Sc2Co (I4/mcm)
functional: revTPSS
local spin moment on Sc: 0.00 μB
local spin moment on Co: 0.00 μB

cubic Laves phase ScCo2
functional: r2SCAN meta-GGA
local spin moment on Sc: 0.43 μB
local spin moment on Co: 1.53 μB

hexagonal Sc3In
functional: revTPSS
local spin moment on Sc: 0.33 μB
experiment: ordered moment = 0.066 μB (for Sc, magnetisation)

ScNi2 (Fd-3m)
functional: rev-vdW-DF2
local spin moment on Sc: 0.00 μB
local spin moment on Ni: 0.00 μB